Crystal	Symmetry	System	measured	Method	Remark	Result
NbCoTe2	-	sheet	-	PBEsol	-	lattice parameter a 6.247 Å; b-axis length 7.624 Å; average nearest-neighbor distance 2.520 Å; thickness between the outermost atoms 4.667 Å; minimum distance from Co to its nearest neighbors 2.451 Å; maximum distance from Co to its first-shell neighbors 2.847 Å
hafnium(IV) chloride (HfCl₄)	P2/c, monoclinic	-	volume = 27.35 Å³/atom (diffraction)	PBE+D3(BJ)	-	volume per atom 27 A^3/atom
chromic chloride (CrCl₃)	-	isolated sheet, -1.5% biaxial strain in its plane	-	MS2	-	magnetization M 0.8 μ_B/atom
C54 titanium digermanide	-	-	a = 8.611, b = 5.031, c = 8.789 Å (powder XRD, on the paper's own axes), density = 6.69 g/cm³ (TiSi2 type, X-ray)	PBEsol	-	lattice parameter a 5.002 Å; b-axis length 8.524 Å; lattice parameter c 8.727 Å; ρ_calc 6.894 g/cm³; average nearest-neighbor distance 2.607 Å
MnZn₃	Pm3̄m, cubic	-	-	SevenNet-l3i5 (machine-learned potential)	not the ground state	formation energy per atom 0.0 eV/atom
Ge₂InSbTe₅	P3m1, trigonal	P3m1 order with 30% unlike pairs	-	PET-OMat-S (machine-learned potential)	doubtful: it includes the strain energy of another functional's geometry	formation energy per atom -0.1 eV/atom
C	-	sheet, +4.8% uniaxial strain in its plane, at right angles to a shortest lattice vector	-	SCC-DFTB+LJ (tight binding)	without LO-TO splitting	highest optical phonon frequency at Γ 1693 cm-1
Ga6AlP3As4	R3m	-	-	GFN1-xTB (tight binding)	-	bulk modulus B 63 GPa
Fe7Co4Pt3	P4/mmm	on the lattice of Fe7Co4Mn3	-	PBE	-	density of states within about 0.4 eV of the Fermi energy 0.943 states/eV per atom; near-EF spin polarization -59.19 %; largest local magnetic moment (spin contribution) 2.893 μ_B
Fe₂Mn₂NiPd	Cm, monoclinic	on the lattice of Fe2Pt2PdNi	-	LDA	doubtful	density of states within about 0.2 eV of the Fermi energy 1.665 states/eV per atom; near-EF spin polarization 9.11 %; largest local magnetic moment (spin contribution) 2.616 μ_B
CoRhRu	I4mm, tetragonal	on the lattice of RuCoNi	-	PBE	doubtful	magnetization M 0.1 μ_B/atom
Cu₂InO₄Sc	C2/m, monoclinic	-1.5% biaxial strain in the (010) plane	-	LDA	-	E(ε) − E(0) 5.787 meV atom⁻¹; direction-averaged in-plane stress σip (positive for tension) -4.812 GPa
In₃N₈Sc₄Y	Pm, monoclinic	-	-	r2SCAN	-	minimum distance from In to its nearest neighbors 2.276 Å; maximum distance from In to its first-shell neighbors 2.372 Å
ordered Cd₀.₅Hg₀.₅Te	P4̄m2, tetragonal	+2% uniaxial strain along [100]	-	PBEsol	-	E(ε) − E(0) 1.495 meV atom⁻¹; uniaxial stress (tension positive) 0.750 GPa
β-Sn3N4	P63/m	-	Sn3N4 (γ, spinel, Fd-3m): density = 7.42 g/cm³	r2SCAN	-	ρ_calc 5.859 g/cm³; average nearest-neighbor distance 2.032 Å; lattice parameter a 8.857 Å; lattice parameter c 3.439 Å; average distance from the Sn site to its 4 nearest neighbors 2.041 Å
platinum monosilicide (PtSi)	P6₃/mmc, hexagonal	-	-	PBE	doubtful: it includes the strain energy of another functional's geometry	structural energy difference relative to the Pnma form 91.85 meV atom⁻¹
CuAu-I Al₀.₅Ga₀.₅As	-	+1% uniaxial strain along [100]	-	HSE06	-	calculated band gap Eg 1.9 eV
V3CB2	Amm2	-	-	r2SCAN	-	ρ_calc 5.292 g/cm³; average nearest-neighbor distance 1.873 Å; lattice parameter a 6.171 Å; b-axis length 7.335 Å; lattice parameter c 5.170 Å; mean first-shell distance ⟨R⟩ for the V site 2.194 Å
tantalum monophosphide (TaP)	I4₁md, tetragonal	+3.38% shear strain between [100] and [001]	unstrained TaP (I41md): highest zone-centre phonon = 411 cm⁻¹ (single crystal, Raman at room temperature)	PBE	without LO-TO splitting	highest optical phonon frequency at Γ 403 cm-1
Ag2TeO3	Pma2	-	-	r2SCAN	doubtful: it includes the strain energy of another functional's geometry	formation energy per atom -0.6 eV/atom
ordered Ga₀.₈Al₀.₂P	R3m, rhombohedral	-	-	PBE	-	hole eff. mass (directional harmonic avg.) 0.225 mₑ
double perovskite InO₆Sr₂Ta	-	-	-	PBEsol	-	formation energy per atom -2.8 eV/atom
MgPb	Pmma, orthorhombic	+2% uniaxial strain along [010]	-	AM05	-	density of states within about 0.2 eV of the Fermi energy 0.419 states/eV per atom; ⟨vF⟩ 11.64 10⁵ m/s
H₃MnNa	Pm3̄m, cubic	-1.5% biaxial strain in the (111) plane	-	PBE	not the ground state	magnetization M 0.0 μ_B/atom
ordered ZnS₀.₂₅Se₀.₂₅Te₀.₅	P4̄2m, tetragonal	-	-	LDA	-	hole eff. mass (directional harmonic avg.) 0.203 mₑ
ordered NiGe₀.₁₂₅Si₀.₈₇₅	Cm, monoclinic	-1.5% biaxial strain in the (001) plane	-	PBEsol	-	density of states within about 0.4 eV of the Fermi energy 0.271 states/eV per atom; E(ε) − E(0) 5.179 meV atom⁻¹; direction-averaged in-plane stress σip (positive for tension) -4.622 GPa
AlGa₅P₆	P3m1, trigonal	+1% biaxial strain in the (0001) plane	-	HSE06@PBE	-	calculated lowest direct bandgap 1.958 eV
ordered PbHf₀.₅Ti₀.₅O₃	R3m, rhombohedral	-	-	PBEsol	-	volume per atom 13 A^3/atom
Ge₄Mn₃Ru	R3, rhombohedral	at 4 GPa	-	r2SCAN	-	magnetization M 1.0 μ_B/atom
4H-zinc(II) sulfide	-	started as P63mc (form 1)	ZnS (phase not stated): formation enthalpy = -205.6 kJ/mol (298 K)	PBEsol	doubtful: it includes the strain energy of another functional's geometry	formation energy per atom -0.8 eV/atom
silver iron oxide (AgFeO₂)	Cmcm, orthorhombic	+1% uniaxial strain along [100]	-	vdW-DF-C09	-	magnetization M 0.0 μ_B/atom
MnP₂Ru	P2₁/m, monoclinic	-	-	rev-vdW-DF2	-	volume per atom 12 A^3/atom